We ran HSE06 on Ge2Te5V2 (space group P-3m1) (in the Ge2Sb2Te5 lattice) and found that its maximum local spin moment is 2.464 μB.
When Mn4NaO8 (space group R-3m) is calculated with GGA-PBEsol, the maximum local spin moment is 2.608 μB.
When Co3Fe7NiPd3 (space group P4mm) ((001) biaxial strain, ε = +2.4%) is calculated with GGA-PBE, the maximum local spin moment is 3.044 μB, the elastic strain energy is 5.716 meV/atom and the average in-plane stress (tensile positive) is 2.358 GPa.
When VMoO5 (vanadyl molybdate) (space group P4/n) is calculated with r²SCAN, the maximum local spin moment is 0.933 μB. As measured, it has an ordered moment of 0.41 μB (for V, 2 K, neutron powder diffraction).
When NaV2O5 (space group Cmcm) is calculated with GGA-PBE, the maximum local spin moment is 0.622 μB.
When MnS2 (space group Pa-3) is calculated with HSE06, the maximum local spin moment is 1.106 μB. Experiment gives MnS2 (pyrite, Pa-3) an ordered moment of 5 μB (for Mn).
We ran r²SCAN on chromium vanadate-III and found that its maximum local spin moment is 2.819 μB. Experiment gives it an ordered moment of 2.1 μB (CrVO4 type, for Cr, neutron diffraction).
When VSnPtSe6 (space group P3m1) (+2% biaxial strain in the (0001) plane) is calculated with HSEsol, the maximum local spin moment is 1.901 μB.
We ran PBE+U on Cr8O16Rb (space group P-1) and found that its maximum local spin moment is 2.500 μB.
We ran r²SCAN on hexagonal gadolinia and found that its maximum local spin moment is 6.751 μB.
We ran PBE+U on CdEu2MgP3 (space group C2/m) and found that its maximum local spin moment is 6.730 μB.
When B2Ni2O5 (space group P-1) is calculated with PBE+U, the maximum local spin moment is 1.810 μB.
When a two-dimensional crystal of Cl2NiO2Sn (uniaxial ε = +1.5% along the shortest lattice translation) is calculated with revPBE, the maximum local spin moment is 1.566 μB, the elastic strain energy is 1.542 meV/atom and the 2D uniaxial stress σ (positive in tension) is 1.555 N/m.
We ran optB86b-vdW on a two-dimensional crystal of HfMoS4 (remark: doubtful) and found that its maximum local spin moment is 0.000 μB.
When AlBi2FeO6 (space group R3) (+1% [0001] uniaxial strain) is calculated with PW91, the maximum local spin moment is 3.886 μB.
We ran PBE+U on Sr5Cr5O14 (space group P-3m1) and found that its maximum local spin moment is 2.850 μB.